DFT results

According to RPBE, MDH in Fdd2, no. 43 (compare: structure) has a RPBE equilibrium volume of 8.29 Å^3/atom and a ΔEf (RPBE) of -1.535 eV atom⁻¹. In experiments on Mg(OH)2 (brucite, P-3m1), the formation enthalpy is -924.5 kJ/mol (298 K, calorimetry). In experiments on Mg(OH)2 (P-3m1), the volume is 8.20 Å³/atom (diffraction). At the RPBE level, titanium molybdenum boride (TiMoB4) in P6/mmm, no. 191 (compare: mixture) shows a RPBE equilibrium volume of 8.78 Å^3/atom and a ΔEf (RPBE) of -0.673 eV atom⁻¹.